Computed values

At the MACE-MPA-0 (machine-learned potential) level, LiSbS2 in C2/c shows an energy relative to the P3m1 structure of -101.6 meV/atom. When unstrained AlAs (F-43m) is measured, the volume is 22.67 Å³/atom (diffraction). At the rev-vdW-DF2 level, wurtzite AlAs in P63mc (-3% biaxial strain in the (0001) plane) shows a volume of 22.4 Å³ per atom. According to r2SCAN+D3(BJ), orthorhombic InGaAlN3 in Imm2 has an electron effective mass of 0.18 electron masses. At the r2SCAN level, orthorhombic IrMoO5 in Amm2 ((001)-plane biaxial strain: +0.8%) shows a density of states within about 0.2 eV of the Fermi level of 0.251 states/eV per atom. At the CHGNet 0.3.0 (machine-learned potential) level, rhombohedral Fe3Au3O8 in R32 (-3% equibiaxial strain in (0001), other strain components zero) shows an energy relative to the unstrained cell of 20.32 meV/atom and a mean in-plane stress, positive in tension of -9.331 GPa. At the PBEsol level, orthorhombic CdMnTe2 in Cmmm ((100)-plane biaxial strain: +1%) shows a largest spin moment on one atom of 4.425 μB. According to r2SCAN, orthorhombic IrFe3 in Cmmm (pressurized to 4 GPa) has a magnetic moment of 2.32 μB per atom. At the PBE level, monoclinic In2GaAlO6 in Cm (ε_[010] = -3%, uniaxial) shows an electron effective mass of 0.22 electron masses. According to r2SCAN, PdZrP2 in P4/nmm (remark: without LO-TO splitting) has a highest zone-center phonon of 338 cm⁻¹. At the PET-OMAD-S (machine-learned potential) level, tetragonal TiVC2 in P4/mmm shows an elastic constant C44 of 141.2 GPa, a Poisson's ratio (Hill average) of 0.225, a longitudinal speed of sound in a polycrystal of 9.355 km/s, a transverse speed of sound in a polycrystal of 5.576 km/s and an elastic Debye temperature of 875.0 K. According to rev-vdW-DF2, rhombohedral GeSb2S2Te2 in R3m ((0001)-plane biaxial strain: +2%) has a computed smallest direct gap of 0.541 eV. At the PBEsol level, tetragonal ordered PbCl0.4Br1.6 in P4/n (remark: doubtful) shows a hole mass (harmonic mean over directions) of 1.252 m_e.